Crystal	Space group	System	Method	Remark	Mean atomic volume [Å^3/atom]	experiment
CuAlMo2S8 (copper aluminum molybdenum sulfide)	P2	-	PET-MAD-S 1.6 (machine-learned potential)	-	18	-
ScInN2 (scandium indium nitride)	R-3m	-	optB88-vdW	-	12	-
fluorite-type CoSi2	Fm-3m	-0.75% biaxial strain in the (001) plane	GGA-PBE	-	13	unstrained CoSi2 (Fm-3m): volume 12.87 Å³/atom (diffraction)
HgZnSnS4 (mercury zinc tin sulfide)	I-4	-	GGA-PBEsol	-	24	-
CsCu2I3 (cesium copper iodide)	Cmcm	-	PET-OMat-S (machine-learned potential)	-	37	volume 35.30 Å³/atom (diffraction)
AuCuIn intermetallic	F-43m	-	RPBE	-	21	-
Cd3S2Se	Cm	-	GGA-PBEsol	-	26	-
MgAl2S4	Fd-3m	-	SevenNet-0 (machine-learned potential)	-	19	MgAl2S4 (Pnma): volume 19.10 Å³/atom (diffraction)
Rh5Co2Zn5C3 (rhodium cobalt zinc carbide)	Pmma	-	GGA-PBE	-	12	-
cubic CsPbBr3	-	+1.2% [110] uniaxial strain	GGA-PBEsol	-	41	unstrained CsPbBr3 (Pm-3m): volume 40.45 Å³/atom (diffraction)
HfSnTe2Se2	C2	-0.75% [100] uniaxial strain	GGA-PBE	-	38	-
rutile SnO2	P42/mnm	-	rigid-ion Morse (force field)	-	12	volume 11.92 Å³/atom (diffraction)
L12 Cu3Ag	-	(001) biaxial strain, ε = +2%	PET-OMat-S (machine-learned potential)	-	13	-
ZrSSe	P3m1	-	r2SCAN+rVV10	-	24	-
IrPt intermetallic	Pm-3m	-	MACE-MPA-0 (machine-learned potential)	-	16	-
4H-GeC	P6_3mc	-	r²SCAN	-	12	-
CdZn3S4	Pm	-2.4% biaxial strain in the (100) plane	GGA-PBEsol	-	20	-
ScAlN2	P4/mmm	+2.4% biaxial strain in the (100) plane	GGA-PBEsol	-	10	-
Hg2TeS	Fmmm	P = 4 GPa	GGA-PBEsol	-	23	-
L11 PtPd	-	-	MACE-MPA-0 (machine-learned potential)	-	15	-
GaP (gallium phosphide)	-	-	DFT-LDA	-	20	volume 20.24 Å³/atom (diffraction)
InAlP2	R3m	-	GGA-PBE	-	24	-
TaW2MoSe8	Pmm2	+2% biaxial strain in the (010) plane	GFN1-xTB (tight binding)	-	19	-
PrZn5 intermetallic	P6/mmm	-	MACE-MPA-0 (machine-learned potential)	-	18	-
TiSSe	P3m1	-	PBE+D3(BJ)	-	19	-
LaYO3 (lanthanum yttrium oxide)	P3m1	-	WC	-	15	-
Zn3Ge3P4F4	Imm2	-	SevenNet-0 (machine-learned potential)	doubtful: it relaxed to a cell whose proportions differ from the given one's by over 8%	19	-
In4SeS3	P-3m1	-	PBE+D3(BJ)	-	27	-
V2O5 (vanadium oxide)	P-1	-	PET-OMAD-S+D3(BJ) (machine-learned potential)	-	12	V2O5 (Pmmn): volume 12.80 Å³/atom (292 K, diffraction)
Pb2TiSnO6 (lead titanium tin oxide)	I4mm	+2% [100] uniaxial strain	SevenNet-l3i5 (machine-learned potential)	-	14	-
ScTe2Sb3Se	R3m	(10-10) biaxial strain, ε = -3%	GGA-PBE	-	29	-
In3Cu5O4 (indium copper oxide)	C2/m	-	GGA-PBEsol	-	16	-